Q: What does r²SCAN give for chromium (Cr) (Im-3m)?
A: The maximum atomic magnetic moment μ_max is 2.51 μ_B, the Js is 0.00 T, the Fermi-level spin polarization magnitude is 0.00 % and the FM stabilisation energy against the most favourable competing order is -260 meV per magnetic atom.
Experimentally, Cr (Im-3m) has an ordered moment of 0.59 μB (for Cr).

Task: estimate the r²SCAN+U result for TiCu28La3O48 (P1).
Answer: maximum atomic magnetic moment μ_max 0.86 μ_B and Js 0.02 T

Q: What does r²SCAN+U give for Ni4MgO8 (R-3m)?
A: The maximum atomic magnetic moment μ_max is 1.71 μ_B, the Js is 0.00 T and the FM stabilisation energy against the most favourable competing order is -4 meV per magnetic atom.

Task: estimate the r²SCAN result for NbSiO4 (I4_1/a).
Answer: maximum atomic magnetic moment μ_max 0.55 μ_B, Js 0.00 T and FM stabilisation energy against the most favourable competing order -8 meV per magnetic atom

Task: estimate the r²SCAN+U result for CuMn6(P3O10)(P2O7)2 (P21/m).
Answer: maximum atomic magnetic moment μ_max 4.26 μ_B, Js 0.00 T and FM stabilisation energy against the most favourable competing order -3 meV per magnetic atom

Task: estimate the r²SCAN result for V6GaSi (Pm-3).
Answer: maximum atomic magnetic moment μ_max 0.27 μ_B, Js 0.26 T, Fermi-level spin polarization magnitude 41 % and FM stabilisation energy against the most favourable competing order 6 meV per magnetic atom

Q: What does r²SCAN give for M-type GdTaO4 (C2/c)?
A: The maximum atomic magnetic moment μ_max is 6.87 μ_B, the Js is 0.00 T and the FM stabilisation energy against the most favourable competing order is -1 meV per magnetic atom.
Measurements on GdTaO4 (C2/c) find a saturation moment per atom of 1.147 μB (powder, saturating magnetisation at 2 K and 9 T).

Task: estimate the r²SCAN result for FeCo16Ge7O32 (P-43m).
Answer: maximum atomic magnetic moment μ_max 3.54 μ_B, Js 0.90 T, Fermi-level spin polarization magnitude 100 % and FM stabilisation energy against the most favourable competing order -42 meV per magnetic atom

Task: estimate the r²SCAN result for FeMoB (Pnma).
Answer: maximum atomic magnetic moment μ_max 2.15 μ_B, Js 0.00 T, Fermi-level spin polarization magnitude 0.00 % and FM stabilisation energy against the most favourable competing order -56 meV per magnetic atom

Task: estimate the r²SCAN result for WTa63N64 (Fmmm) (remark: the magnetic order is undecided).
Answer: maximum atomic magnetic moment μ_max 0.47 μ_B, Js 0.01 T and Fermi-level spin polarization magnitude 7 %

Task: estimate the r²SCAN+rVV10 result for PdAl31Bi16P16 (C2) (remark: the magnetic order is undecided).
Answer: maximum atomic magnetic moment μ_max 0.14 μ_B and Js 0.01 T

Task: estimate the r²SCAN+U result for vanadium(IV) sulfate (V(SO4)2) (P1) (remark: the magnetic order is undecided).
Answer: maximum atomic magnetic moment μ_max 0.85 μ_B, Js 0.08 T and FM stabilisation energy against the most favourable competing order 1 meV per magnetic atom

Q: What does r²SCAN+U give for V4Ni2O9 (Cc) (remark: the magnetic order is undecided)?
A: The maximum atomic magnetic moment μ_max is 1.65 μ_B, the Js is 0.16 T and the FM stabilisation energy against the most favourable competing order is -22 meV per magnetic atom.

Q: What does HSE06 give for VCd7Si8As4P12 (P1)?
A: The maximum atomic magnetic moment μ_max is 2.32 μ_B, the Js is 0.00 T and the FM stabilisation energy against the most favourable competing order is -8 meV per magnetic atom.

Q: What does r²SCAN give for CsBaFe4As4 (Cmmm)?
A: The maximum atomic magnetic moment μ_max is 2.94 μ_B, the Js is 0.00 T, the Fermi-level spin polarization magnitude is 0.00 % and the FM stabilisation energy against the most favourable competing order is -265 meV per magnetic atom.

Task: estimate the r²SCAN result for RuDy2Si2 (C2/m) (remark: 4f moments left out; the magnetic order is undecided).
Answer: maximum atomic magnetic moment μ_max 0.07 μ_B, Js 0.03 T, Fermi-level spin polarization magnitude 41 % and FM stabilisation energy against the most favourable competing order 3 meV per magnetic atom